Formula	Space group	Method	Shear modulus G [GPa]	Elastic modulus [GPa]	experiment
PbIrO4	P1	r2SCAN	61	151	-
Cr2AlC MAX phase	P63/mmc	PBEsol	147	355	shear modulus = 116 GPa (211 MAX phase), Young's modulus = 288 GPa